When Fe5 N6 Sn1 (C2/m, #12) is calculated with PET-OMat-S (machine-learned potential), the K$_0$ is 223 GPa.
When Ag1 Cd2 Ga1 O4 (P2/m, #10) is calculated with MACE-MPA-0 (machine-learned potential), the volume per atom is 13 Å^3/atom.
We ran LDA on TaNbCo6 (P-6m2) (remark: doubtful: the k-mesh, or the interpolation on it, may be too coarse) and found that its DOS within ~0.2 eV of E$_F$ is 0.933 states/eV per atom.
We ran PET-MAD-S 1.6 (machine-learned potential) on As1 In2 P1 (Pca2$_1$, #29) and found that its modulus of rigidity (Hill average) is 32.39 GPa, its Hill Young's modulus E$_H$ is 82.16 GPa, its ν$_H$ is 0.268, its H$_V$ (empirical estimate) is 4.890 GPa, its longitudinal sound velocity v$_l$ (polycrystalline) is 4.274 km s⁻¹ and its polycrystalline shear wave velocity is 2.405 km s⁻¹.
When C1 Ge3 Si3 Sn1 (Cm, #8) is calculated with r2SCAN, the a-axis lattice constant is 7.673 Å, the b-axis lattice constant is 7.606 Å, the unit-cell edge length c is 6.502 Å, the ρ is 4.632 g/cc, the average nearest-neighbor distance ⟨d$_{NN}$⟩ is 2.145 Å and the conventional unit cell angle β is 125.1 deg.
We ran MACE-MPA-0+D3(BJ) (machine-learned potential) on Ba1 Bi4 Mg4 Sr1 (P$\bar{3}$m1, #164) (uniaxially strained by -1.2% along [1$\bar{1}$00]) and found that its volume per atom is 32 Å^3/atom.
When Ge1 O4 Sn1 (I$\bar{4}$, #82) is calculated with r2SCAN, the volume per atom is 19 Å^3/atom.
We ran Buckingham (force field) on TiO2(B) (C2/m) (+2.4% biaxial strain in the (010) plane) and found that its volume per atom is 12 Å^3/atom. As measured, unstrained TiO2 (P42/mnm) has a volume of 10.39 Å³/atom (diffraction).